Simulation summary

Within rev-vdW-DF2, a sheet of CdI2-type PtO2 (2 layers) is found to have an ionization potential (IP) of 7.20 eV.
A sheet of 3R-MoSSe (2 layers) was studied in PBE+D3(BJ) (remark: doubtful), where its m_e* equals 0.55 m_e.
Within MEAM (force field), the (110) face of MnFeNi in No. 107 (6.9 Å film) (remark: not the ground state) is found to have an E_surf of 1.94 J/m2.
V_O (q = 0) in litharge (PbO) (32-atom cell, O-rich) was studied in MACE-MPA-0 (machine-learned potential) (remark: doubtful: it includes the strain energy of another functional's geometry), where its energy of formation equals 3.54 eV.
The (001) surface of stishovite (SiO2) in P42/mnm (5.3 Å film) was studied in LDA, where its E_surf equals 1.62 J/m2. Experiment gives SiO2 (phase not stated) a mean surface energy of 0.307 J/m² (silica).
The (110) surface of Na3Bi in Fm-3m (16.1 Å film) was studied in r2SCAN+rVV10, where its conduction band minimum below the vacuum level equals 3.29 eV.
Within PBEsol, ordered Mg0.25Cd0.25Zn0.5O in No. 8 is found to have a reciprocal of the direction-averaged inverse hole effective mass of 0.498 m_e, a G_VRH of 32.17 GPa and a Hill-averaged Young's modulus of 88.90 GPa.
The (001) face of Hg2P3Cl in No. 15 (3.7 Å film) was studied in PBEsol, where its avg. NN distance r_NN equals 2.356 Å, its height difference between the highest and lowest nuclei in the film equals 2.292 Å and its separation of the closest pair of atoms equals 2.177 Å.
Within CHGNet 0.3.0 (machine-learned potential), the (001) face of galena (PbS) in No. 225 (18.1 Å film) is found to have an E_surf of 0.10 J/m2.
ordered Ga0.5Al0.5P in No. 26 was studied in LDA, where its mean atomic volume equals 20.1 Å3/atom.
Within PBE+D3, the (10-10) face of wurtzite ZnO (11.4 Å film) is found to have a calculated band gap E_g of 0.93 eV. In experiments on bulk ZnO (wurtzite, P63mc), the band gap is 3.2 eV.
The (0001) face of rhombohedral V2O3 (7.1 Å film) was studied in RPBE (remark: doubtful: it includes the strain energy of another functional's geometry), where its E_surf equals 1.31 J/m2.
rock salt ScC in No. 225 was studied in BLYP, where its density of states within about 0.2 eV of the Fermi energy equals 0.710 states/eV per atom and its average Fermi velocity equals 5.673 10⁵ m/s.
V_Si (q = 0) (next to 4 Nb, 3 Sc and 2 Si) in ScNbSi2 in No. 26 (32-atom cell) was studied in PBE, where its mean outward relaxation of the nearest neighbours around the defect equals -0.028 Å and its maximum host-atom displacement equals 0.229 Å.
Within PBEsol, the (100) face of ThFe2CSi in No. 63 (3.9 Å film) is found to have an E_surf of 2.34 J/m2.
ordered W0.5Mo0.5S2 in No. 59 was studied in LDA, where its calculated smallest direct gap equals 1.462 eV. When W0.5Mo0.5S2 (alloy, P63/mmc) is measured, the smallest direct gap is 1.85 eV (photoluminescence).
Within PET-OMAD-S (machine-learned potential), W2MoGe2Si4 in No. 42 (remark: without LO-TO splitting) is found to have a highest optical phonon frequency at Γ of 389 cm⁻¹.
A neutral O vacancy (next to 1 Ge, 1 Si and 1 Sn) in Sn2SiGeO8 in Immm (24-atom cell) was studied in LDA, where its calculated width of the largest electronic gap close to E_F equals 1.730 eV and its calculated occupied-unoccupied gap equals 1.730 eV.
The (11-20) face of In2NAs in No. 160 (5.8 Å film) was studied in PBEsol, where its ionization potential (IP) equals 4.84 eV.
V_O (q = 0) (site 1 of 2) in Rb3TaO8 in No. 121 (24-atom cell, from the pure elements) was studied in LDA, where its energy of formation equals 0.45 eV.
AlCo in No. 187 was studied in PBEsol, where its a-axis lattice constant equals 2.708 Å and its length of lattice vector c equals 3.744 Å.
Within PBEsol, MgGa2O4 in No. 160 is found to have an a-axis lattice constant of 5.898 Å and a length of lattice vector c of 14.39 Å.
Hg replacing Sc (site 3 of 3) in ordered In0.25Sc0.75N in Pmm2 (under +2% of biaxial strain in the (001) plane ({10-10} on the underlying hexagonal axes), 1 in 12) was studied in PBEsol (remark: doubtful: it includes the strain energy of another functional's geometry), where its substitutional energy equals 6.92 eV.
Within WC, the (001) face of face-centered tetragonal In (6.7 Å film) (remark: doubtful) is found to have a density of states within about 0.2 eV of the Fermi energy of 0.431 states/eV per atom.